As measured, PbTiO3 (P4mm) has a Debye temperature of 337 K (polycrystal, calorimetric, specific heat). Calculations on cubic PbTiO₃ (started as Pm-3m) with GGA-PBE yield a transverse sound velocity v_t of the polycrystalline aggregate of 3.362 km s⁻¹ and a Θ_D (elastic) of 480.3 K.

With optB88-vdW, we obtain for white tin (Sn) an electronic DOS in a window of about ±0.2 eV centered on the Fermi energy of 0.507 states/eV per atom, an average electron speed at the Fermi level of 12.24 10⁵ m/s, a Drude plasma energy ħω_p averaged over directions of 8.817 eV, an intraband plasma frequency ω_p (E ∥ ab) of 9.156 eV, an intraband plasma frequency ω_p (E ∥ c) of 8.096 eV and a (ρλ)_avg over directions of 8.427 10⁻¹⁶ Ω m².